DFT results

SnPbSTe (Pmn2_1) / rev-vdW-DF2 / volume 29.4 Å³/atom
V3B4 (Immm), under biaxial strain of -2% in the (010) plane / PET-MAD-S 1.6 (machine-learned potential) / volume 8.2 Å³/atom; vs expt.: unstrained V3B4 (Immm): volume = 8.52 Å³/atom (diffraction)
Al4TeSe2S (P3m1) / PBE+D3(BJ) / volume 25.1 Å³/atom
1T-niobium(IV) sulfide (P-3m1) / rVV10 / volume 19.9 Å³/atom
ZrW2 (Fd-3m) / DFT (r2SCAN) / volume 18.5 Å³/atom; vs expt.: volume = 18.36 Å³/atom (diffraction)
tetrataenite (NiFe), at 3 GPa / DFT-PBEsol / volume 10.6 Å³/atom; vs expt.: NiFe (P4/mmm) at ambient pressure: volume = 11.49 Å³/atom (diffraction)
6H-zinc monosulfide, relaxed from P63mc polymorph 1 / DFT-PBE / volume 20.2 Å³/atom; vs expt.: ZnS (8-layer polytype, P63mc): volume = 19.71 Å³/atom (diffraction)
WMoSi4 (I41/amd) / DFT-PBEsol / volume 13.3 Å³/atom
ordered Hf0.25Zr0.75 (P-6m2) / DFT (r2SCAN) / volume 23.2 Å³/atom
TiPt3S6Se2 (P3m1) / GFN1-xTB (tight binding) / volume 17.1 Å³/atom
ordered Sn0.5Ge0.5O2 (Pnc2), under biaxial strain of +3% in the (001) plane / PET-MAD-S 1.6+D3(BJ) (machine-learned potential) / volume 10.8 Å³/atom
Pb2Si (Imm2), -0.75% uniaxial strain along [100] / LAK / volume 36.2 Å³/atom
NiZnSn2 (P-3m1) / DFT (LDA) / volume 18.1 Å³/atom
ordered Ge0.75Si0.25 (Cm), under biaxial strain of -1.5% in the (001) plane / Tersoff (force field) / volume 21.5 Å³/atom
cubic caesium lead bromide (Pm-3m) / LAK / volume 42.8 Å³/atom; vs expt.: volume = 40.45 Å³/atom (diffraction)
HgCdSTe (P3m1) / PET-OMAD-S (machine-learned potential) / volume 29.5 Å³/atom